DFT results

1. BiSb3Te6, nanosheet: PBE+D3 ionization energy 4.8 eV
2. HfSiO4 (hafnium silicate) (Pmmm): LAK (remark: doubtful: it includes the strain energy of another functional's geometry) energy of formation -3.1 eV/atom; vs experiment: HfSiO4 (hafnon (zircon structure), I41/amd): formation enthalpy = -2050.6 kJ/mol (298 K, drop solution calorimetry)
3. ZrSnSe4 (C2/m): PBE+D3(BJ) mean spacing of the layers 5.993 Å
4. Mo3Fe2CoB3 (Amm2): GGA-PBEsol volume 10 Å³/atom
5. HfZrSe2S2, nanosheet: PET-MAD-S 1.6+D3(BJ) (machine-learned potential) energy of formation -1.6 eV/atom
6. ScInN2 (C2/m), neutral scandium vacancy defect (site 1 of 2), 24-atom cell: GGA-PBEsol (remark: doubtful: the moment doesn't fit the electron count, so bands are partly filled on this k-mesh) net spin moment of the cell 1.609 μB, largest spin moment on one atom 0.159 μB
7. La7RuPdTe2 (Cm): DFT-LDA lattice constant a 18.79 Å, lattice constant b 4.004 Å, lattice constant c 9.791 Å, β of the conventional cell 120.3 °
8. Pt3Se4Te2 (P3m1): DFT-LDA (remark: doubtful: it includes the strain energy of another functional's geometry) energy of formation -0.4 eV/atom
9. GeSb2S2Te2 (R3m), nanosheet, 1 layer: optB88-vdW hole mass (harmonic mean over directions) 0.858 m_e
10. Co3NiSi8 (Pm-3m), ruthenium incorporated on the nickel sublattice, 1 in 4: r²SCAN (remark: doubtful: it includes the strain energy of another functional's geometry) substitution energy 0.8 eV
11. Fe2CoNi (Pmm2), platinum incorporated on the nickel sublattice (next to 3 Co, 8 Fe and 1 Ni), 1 in 6: GGA-PBEsol substitution energy -0.3 eV
12. hcp cobalt (P6_3/mmc): GGA-PBEsol density of states within about 0.2 eV of the Fermi level 0.816 states/eV per atom, mean Fermi velocity 3.872 10⁵ m/s, spin polarisation near the Fermi level -63.06 %, largest spin moment on one atom 1.685 μB; vs experiment: ordered moment = 1.71 μB (powder, for Co)
13. Al2TeSe (R3m): HSE calculated smallest direct gap 2.032 eV
14. FeCo3Ni4B4 (Amm2): PET-OMat-S (machine-learned potential) bulk modulus 254 GPa
15. MgAl3 (Cmmm), tin incorporated on the magnesium sublattice, 1 in 8: PET-OMAD-S (machine-learned potential) substitution energy 0.5 eV
16. YCI (C2/m): SevenNet-0 (machine-learned potential) (remark: doubtful: it includes the strain energy of another functional's geometry) energy of formation -1.0 eV/atom